Computed values

formula	symmetry	method	remark	mean atomic volume [Å^3/atom]	experiment
Fe2P-type Pd2Si	-	PET-OMAD-S (machine-learned potential)	-	13.9	volume = 13.94 Å³/atom (diffraction)
monoclinic NaCuO2	#12	DFT-PBE	-	12.2	volume = 11.44 Å³/atom (diffraction)
Cs2PbCdBr3Cl3	Cmmm	DFT-PBE	-	36.6	-
hexagonal Au3Zn	#187	PET-OMAD-S (machine-learned potential)	-	16.3	Au3Zn (Cmce): volume = 16.26 Å³/atom (diffraction)
Si3GeC4	Pm-3m	r2SCAN+rVV10	-	8.7	-
NaMoO3	R-3c	DFT-PBEsol	-	11.4	-
rhombohedral GeBi2Te4	#160	rev-vdW-DF2	-	32.5	GeBi2Te4 (R-3m): volume = 29.61 Å³/atom (diffraction)
γ-CuBr	#216	AM05	-	22.7	volume = 23.09 Å³/atom (diffraction)
tetragonal Cd5S2Se2Te	#119	Stillinger-Weber (force field)	-	27.6	-
Ga2Al2AsP3	Fmm2	PET-MAD-S 1.6 (machine-learned potential)	-	21.0	-
orthorhombic InSnO3I	#47	DFT-PBEsol	-	17.0	-
monoclinic In2AlP2As	#8	PET-OMAD-S (machine-learned potential)	-	24.5	-
monoclinic Co2Ag2Al3	#8	EAM (force field)	doubtful: it relaxed to a cell whose proportions differ from the given one's by over 8%	15.2	-
rhombohedral AlGa3H12	#166	DFT-r2SCAN	-	12.2	-
rhombohedral KSbO3	#148	MACE-MPA-0 (machine-learned potential)	-	16.0	volume = 15.11 Å³/atom (diffraction)
rhombohedral Hg2PBr	#160	PET-OMat-S (machine-learned potential)	-	31.6	-
monoclinic In3Ga3As4PSb	#6	DFT-PBE	-	27.1	-
monoclinic HfPtSe4	#12	PBE+D3(BJ)	-	23.1	-
CoAg	P-6m2	RPBE	-	15.2	-
monoclinic In5GaAs2N4	#8	DFT-PBE	-	18.9	-
hexagonal CrSn2	#181	DFT-PBEsol	-	19.7	CrSn2 (Fddd): volume = 19.60 Å³/atom (diffraction)
orthorhombic ReMoP2I2	#26	optB86b-vdW	-	21.9	-
InGa2As3	Imm2	SevenNet-l3i5 (machine-learned potential)	-	25.7	-
rhombohedral Sn2S3Te	#166	DFT-PBE	-	27.0	-
orthorhombic Ga3As2Sb	#44	DFT-PBE	-	25.9	-
B4PN3	Pm-3m	MACE-MPA-0 (machine-learned potential)	-	7.3	-
orthorhombic NiSi	#62	DFT-PBE	-	12.2	volume = 12.15 Å³/atom (diffraction)
rhombohedral Co4Sb3AsS4	#146	DFT-PBEsol	-	15.4	-
spinel CdIn2S4	-	DFT-r2SCAN	-	23.3	volume = 22.48 Å³/atom (diffraction)
trigonal Cd6SeS2Te3	#157	PET-OMat-S (machine-learned potential)	-	31.7	-
InSb-I	-	DFT-PBE	-	36.5	volume = 33.85 Å³/atom (diffraction)
Al4N3F3	C2	PET-MAD-S 1.6+D3(BJ) (machine-learned potential)	-	9.6	-